| crystal | symmetry | method | B_0 [GPa] | lab value |
|---|---|---|---|---|
| Fe4Co3 | R-3m | r²SCAN | 198 | - |
| Sr2Mg(AsO4)2 | P2_1/c | r²SCAN | 72 | - |
| SnV4O12 | C2 | r2SCAN+U | 45 | - |
| Ti2N | P4/nmm | r²SCAN | 202 | - |
| Sn16PoS31 | R3m | r²SCAN | 44 | - |
| molybdenum ditelluride | P2_1/m | r2SCAN+D4 | 37 | bulk modulus 24 GPa (1T' monoclinic, high-pressure XRD equation of state) |
| Rb2MnAs2 | Ibam | r²SCAN | 20 | - |
| Ta13Cr3 | Amm2 | r²SCAN | 174 | - |